Calculated properties

Q: What does optB88-vdW give for orthorhombic Al4Pd2Ir [Cmmm]?
A: The volume is 16 Å³ per atom.

Q: What does r2SCAN meta-GGA give for Be2Zn2Te3S [Cm]?
A: The volume is 23 Å³ per atom.

Task: estimate the GGA-PBEsol result for Ba2SrMg6N6 [P-31m].
Answer: volume 15 Å³ per atom

Task: estimate the GGA-PBEsol result for cubic AlPdRuMn [F-43m] (remark: not the ground state).
Answer: volume 13 Å³ per atom

Task: estimate the PET-OMAD-S (machine-learned potential) result for PdIn2 [Fm-3m].
Answer: volume 21 Å³ per atom

Q: What does PET-OMat-S (machine-learned potential) give for rhombohedral Ti2SiC [R3m]?
A: The volume is 13 Å³ per atom.

Q: What does r2SCAN meta-GGA give for orthorhombic ordered In0.25Al0.75Sb [Pmm2] (uniaxially strained by +1.6% along [100])?
A: The volume is 31 Å³ per atom.

Task: estimate the r2SCAN meta-GGA result for rhombohedral C7Si [R3m].
Answer: volume 7 Å³ per atom

Task: estimate the GGA-PBEsol result for rhombohedral ordered AlAs0.4Sb0.6 [R-3m].
Answer: volume 21 Å³ per atom

Task: estimate the HSE06 hybrid DFT result for K2PtSb2 [Cmcm].
Answer: volume 33 Å³ per atom

Q: What does PET-OMAD-S (machine-learned potential) give for CaAg2Cu4 [I4/mmm]?
A: The volume is 16 Å³ per atom.

Task: estimate the PET-OMAD-S (machine-learned potential) result for tetragonal PbHgS2 [P-4m2] (pressure: 2 GPa).
Answer: volume 29 Å³ per atom

Task: estimate the GGA-PBEsol result for chalcopyrite MgSiAs2 [I-42d] (-2% (110) biaxial strain).
Answer: volume 23 Å³ per atom

Task: estimate the r2SCAN meta-GGA result for trigonal AgAuCl6 [P312].
Answer: volume 24 Å³ per atom

Q: What does DFT-LDA give for monoclinic Ga2TeS4 [C2/m]?
A: The volume is 22 Å³ per atom.

Q: What does HSEsol give for hexagonal AlNbMn [P6_3/mmc]?
A: The volume is 16 Å³ per atom.

Measurements on GaN (P63mc) find a volume of 11.52 Å³/atom (diffraction).
Task: estimate the SCAN+rVV10 result for zincblende GaN.
Answer: volume 11 Å³ per atom

Task: estimate the DFT-LDA result for trigonal ScCaAgF6 [P3].
Answer: volume 11 Å³ per atom

Q: What does r2SCAN meta-GGA give for BaSc2Mg [Fm-3m]?
A: The volume is 29 Å³ per atom.

Q: What does r2SCAN meta-GGA give for orthorhombic AlCuRu [Cmcm]?
A: The volume is 13 Å³ per atom.

Task: estimate the HSE06 hybrid DFT result for tetragonal Pb3PtBa [I4mm].
Answer: volume 30 Å³ per atom

Q: What does DFT-LDA give for NiAs-type ScTe (uniaxially strained by +2% along [1-100])?
A: The volume is 24 Å³ per atom.

Task: estimate the r2SCAN meta-GGA result for trigonal SrBa2As2 [P-3m1] (-0.75% (0001) biaxial strain).
Answer: volume 36 Å³ per atom

Q: What does r²SCAN+rVV10 give for Zr2InC [R3m]?
A: The volume is 18 Å³ per atom.

Task: estimate the GGA-PBEsol result for cubic NaK2As [F-43m].
Answer: volume 28 Å³ per atom

In the lab, unstrained SiC (P3m1) shows a volume of 10.34 Å³/atom (diffraction).
Q: What does MEAM (force field) give for 10H-SiC [P3m1] (-0.5% (10-10) biaxial strain)?
A: The volume is 10 Å³ per atom.

Experiment gives unstrained AlMn2B2 (Cmmm) a volume of 9.35 Å³/atom (diffraction).
Q: What does GGA-PBEsol give for AlMn2B2 MAB phase (+2% (001) biaxial strain)?
A: The volume is 9 Å³ per atom.

Q: What does M06-SX give for cubic AlNiPdTi [F-43m]?
A: The volume is 14 Å³ per atom.

Task: estimate the r²SCAN+D3(BJ) result for As4Se3 [Pnma].
Answer: volume 28 Å³ per atom

Experimentally, PdTi2 (I4/mmm) has a volume of 16.00 Å³/atom (diffraction).
Q: What does r2SCAN meta-GGA give for orthorhombic PdTi2 [Fmmm]?
A: The volume is 16 Å³ per atom.

Task: estimate the DFT-LDA result for trigonal Au2GeSTe2 [P3m1].
Answer: volume 21 Å³ per atom

Q: What does r²SCAN+SOC give for orthorhombic ZnPdY [Cmcm]?
A: The volume is 19 Å³ per atom.